AlGeO₃ (P-31m, #162), wavelength: 213, thickness: 1200, diameter: 40, bias: 3, gap: HSE06, bands: semilocal, electron mobility: 60
functional: HSE06, with r2SCAN's spin-orbit correction
remark: with an input set by hand
computed energy gap of the photodiode's absorbing layer: 5.04 eV

HgPd₃Hf₂ (P4mm, #99)
functional: DFT-r2SCAN
bulk modulus B_0: 160 GPa

TaCu₂RbSe₄ (Ama2, #40)
functional: DFT-HSE06
computed smallest direct gap: 2.65 eV
computed E_g^SOC: 2.61 eV

BaSr4O5 (R-3m)
functional: DFT-HSE06
computed band gap: 4.20 eV

VCuO₃ (P-1, #2), temperature: 600, bands: hse06, carriers: electrons, doping: 19
functional: phonons at Γ and the response to a field (r2SCAN+U)
ε_s (AMSET input): 10.4
effective POP energy: 43 meV

OsSbTe (P2₁/c, #14)
functional: AMSET without the carriers' screening of phonons (r2SCAN's bands fitted to HSE06's, with spin-orbit coupling)
electron mobility at 600 K (AMSET): 8 cm²/(V s)
n-type PF_max at 600 K calculated with AMSET: 23.3 μW/(cm K²)
n-type Seebeck coefficient S (10¹⁹ cm⁻³, 600 K, AMSET): -529 μV/K
peak n-type ZT at 600 K with an assumed lattice thermal conductivity: 0.86
second-best-axis μ_n at 600 K computed with AMSET: 8 cm²/(V s)
Fröhlich scattering rate for electrons in the pristine material at 600 K: 97.1 per ps

AlU (Pmma, #51)
functional: DFT-r2SCAN
modulus of rigidity: 96 GPa
Young's modulus of elasticity: 221 GPa

CCl₂F₂(101) (Fdd2, #43)
functional: r2SCAN+rVV10
specific surface energy: 0.09 J m⁻²

Sb₂AsS₂ (C2/m, #12)
functional: a photodiode's simulation (drift-diffusion, with HSE06's gap and AMSET on r2SCAN's bands)
photodiode 3 dB bandwidth: 4.28 GHz
bandwidth-efficiency product: 4.28 GHz
saturation current density J_sat: 1218.3 A/cm²
quantum efficiency at a wavelength of 670 nm: 100 %

Nb₂Ta₂Ti (C2/m, #12)
functional: linear response in PBEsol, with spin-orbit coupling
λ_ep including spin-orbit effects: 1.41

Au₃Pd₂Sr₃ (Cmcm, #63)
functional: DFT-r2SCAN
magnetic moment: 0.00 μ_B/atom

Nb₃NiSe₆ (P6₃22, #182)
functional: r2SCAN, with independent particles
k_film(365 nm): 1.54
film n at 365 nm: 2.98

InPd₂Sm₂ (P4/mbm, #127)
functional: DFT-r2SCAN
modulus of rigidity: 32 GPa
Young's modulus of elasticity: 86 GPa

Co₁₂Mn₅Y₂ (R3m, #160)
functional: DFT-r2SCAN
calculated density: 7.50 g/cm3
decomposition energy ΔE_d (compound minus competing phases): 47 meV/atom
cohesive energy: 4.38 eV per atom
density of states at the Fermi level: 0.69 per eV per atom

2H-GaS
functional: PBEsol, with the gap widened to HSE06's
high-frequency dielectric constant with the band gap corrected to the HSE06 value: 5.9
static relative permittivity ε_r with the bandgap opened to match HSE06: 8.2

MoZrN (P4/nmm, #129), wavelength: 555, thickness: 200
functional: PBEsol, for the best-conducting or the mean polarisation
remark: above a zero of ε1 at 1.11 eV that is too damped to count
lowest plasmon resonance energy (max-conductivity or avg. polarization): 16.62 eV

pyrite PtN₂
functional: DFT-r2SCAN
enthalpy of formation: 0.35 eV per atom

BeCdS₂ (I-42d, #122)
functional: HSE06 with spin-orbit coupling
computed band gap: 3.52 eV

HfNiF₆ (R-3, #148)
functional: DFT-r2SCAN
magnetic moment: 0.00 μ_B/atom

rock-salt ScSe (Fm-3m)
functional: DFT-r2SCAN
r2SCAN electron-phonon resistivity at 300 K in the lowest-resistivity direction, including any SOC correction: 55.80 μΩ·cm

Ga₂BaGeS₆ (P1, #1)
functional: DFT-r2SCAN
BTE-calculated LTC along the a axis at 300 K using r2SCAN: 0.94 W/mK
b-axis κ_l at T = 300 K obtained by solving the BTE with the r²SCAN functional: 0.94 W/mK
r2SCAN BTE lattice thermal conductivity along c at 300 K: 0.90 W/mK
thermal-conductivity-weighted median phonon mean free path at 300 K from r2SCAN BTE calculations: 17.1 nm
isotopically pure average lattice thermal conductivity at 300 K (r2SCAN, BTE): 0.95 W/mK
four-phonon contribution to the total scattering rate of heat-carrying phonons at 300 K (BTE, r2SCAN): 14.3 %
experimental value: Ga2BaGeS6 (R3): thermal conductivity = 0.91 W/(m K) (in the basal plane, 298 K), thermal conductivity = 1.1 W/(m K) (along c, 298 K)

Fe₃Zr (R-3m, #166)
functional: DFT-r2SCAN
modulus of rigidity: 86 GPa
Young's modulus of elasticity: 216 GPa

Pb2(BO3)Br (P321), gap: own, wavelength: 589, thickness: 500
functional: r2SCAN with independent particles and r2SCAN's gap, where absorption reaches 1 per μm
remark: by direct transitions alone, 0.11 eV above the indirect gap
photon energy at which the absorption coefficient reaches 1 μm⁻¹: 3.81 eV

Ga₂V₃TaC₂ (P3m1, #156)
functional: DFT-r2SCAN
modulus of rigidity: 126 GPa
Young's modulus of elasticity: 309 GPa